Simulation summary

Task: estimate the r2SCAN+D4 result for BiOBr (space group Pnma, #62) (biaxial ε∥ = +2.25%, (001) plane).
Answer: theoretical minimum direct band gap 3.283 eV
As measured, unstrained BiOBr (P4/nmm) has a smallest direct gap of 3.0 eV (293 K, optical absorption).

Task: estimate the PBE result for VBiO₄ (space group P1̄, #2) (under 5 GPa pressure).
Answer: theoretical minimum direct band gap 1.764 eV

Task: estimate the HSE06@PBE result for B3 BeSe (under uniaxial strain of -2% in the [110] direction).
Answer: theoretical minimum direct band gap 5.355 eV
When unstrained BeSe (zincblende, F-43m) is measured, the smallest direct gap is 5.5 eV (direct gap at zone centre).

Q: What does HSE06 give for O1-NiO2 (space group P-3m1)?
A: The theoretical minimum direct band gap is 2.551 eV.

Q: What does HSE06@PBE give for ordered In₀.₂₅Ga₀.₇₅N (space group Cm, #8)?
A: The theoretical minimum direct band gap is 1.943 eV.
Measurements on In0.25Ga0.75N (alloy, wurtzite, P63mc) find a band gap of 2.71 eV (film, spectroscopic ellipsometry).

Q: What does HSE06@PBE give for HfZrO4 (space group Pmmn) (+1.6% biaxial strain in the (001) plane, other dimensions held)?
A: The theoretical minimum direct band gap is 6.106 eV.

Task: estimate the GW (G₀W₀@PBE) result for hexagonal GaS (biaxial ε∥ = +4.5%, (0001) plane).
Answer: theoretical minimum direct band gap 1.579 eV
Experimentally, unstrained GaS (P63/mmc) has a smallest direct gap of 3.05 eV.

Q: What does PBEsol give for NbTaO₅ (space group I4mm, #107) (under 8 GPa pressure)?
A: The theoretical minimum direct band gap is 1.386 eV.

Task: estimate the PBE+D3 result for ZnMg₂O₃ (space group P3̄m1, #164) (under uniaxial strain of +1.6% in the [11̄00] direction).
Answer: theoretical minimum direct band gap 3.194 eV

Task: estimate the HSE06@PBE result for ordered In₀.₅Ga₁.₅O₃ (space group Cm, #8).
Answer: theoretical minimum direct band gap 3.635 eV
Experimentally, In0.5Ga1.5O3 (alloy, monoclinic beta-Ga2O3 type (dominant), C2/m) has a band gap of 4.55 eV (film).

Task: estimate the HSE06@PBE result for AlGa₃In₂N₆ (space group Cm, #8) (+2.4% biaxial strain in (100), no Poisson relaxation).
Answer: theoretical minimum direct band gap 1.800 eV

Q: What does GW (G₀W₀@PBE) give for Mg₂CaSb₂ (space group P3̄m1, #164) (constrained to the CaMg₂Bi₂ lattice)?
A: The theoretical minimum direct band gap is 1.951 eV.

Q: What does PBEsol give for ordered W₀.₅Mo₀.₅O₃ (space group P4/n, #85) (+2.4% biaxial strain in (001), no Poisson relaxation) (remark: doubtful: the gap is so narrow that the bands may be crossed or inverted)?
A: The theoretical minimum direct band gap is 0.111 eV.

Task: estimate the SCAN result for a sheet of MoSe2 (on the lattice of MoS2).
Answer: theoretical minimum direct band gap 2.042 eV

Task: estimate the GLLB-SC result for GaLiS₂ (space group P3̄m1, #164) (biaxial ε∥ = +3%, (0001) plane).
Answer: theoretical minimum direct band gap 3.300 eV
Measurements on unstrained GaLiS2 (Pna21) find a band gap of 4.15 eV.

Q: What does PBEsol give for Na6AsPSe8 (space group P-4)?
A: The theoretical minimum direct band gap is 0.588 eV.

Task: estimate the HSE06@PBE result for ZnSO₄ (space group F4̄3m, #216) (under 6 GPa pressure).
Answer: theoretical minimum direct band gap 6.825 eV

Q: What does HSE06@PBE give for YGa2N3 (space group Cm) (at 2.5 GPa)?
A: The theoretical minimum direct band gap is 2.533 eV.

Q: What does r2SCAN give for PbGeO2 (space group Cm) (on the lattice of SnGeO2)?
A: The theoretical minimum direct band gap is 1.758 eV.

Q: What does HSE06@PBE give for ordered Rb₀.₅Li₀.₅F (space group C2/c, #15) (under uniaxial strain of +1% in the [100] direction)?
A: The theoretical minimum direct band gap is 8.625 eV.

Task: estimate the rSCAN result for tetragonal SnK₂Cl₆ (under uniaxial strain of -3% in the [001] direction).
Answer: theoretical minimum direct band gap 3.057 eV

Task: estimate the WC result for Sc2Cd3SnO8 (space group Cm).
Answer: theoretical minimum direct band gap 1.194 eV

Q: What does HSE03 give for Na₃AsSe₃ (space group P2₁3, #198) (biaxial ε∥ = -2.4%, (001) plane)?
A: The theoretical minimum direct band gap is 2.640 eV.

Q: What does HSE06@PBE give for AlIn₂N₃ (space group Cmc2₁, #36) (under 10 GPa pressure)?
A: The theoretical minimum direct band gap is 1.724 eV.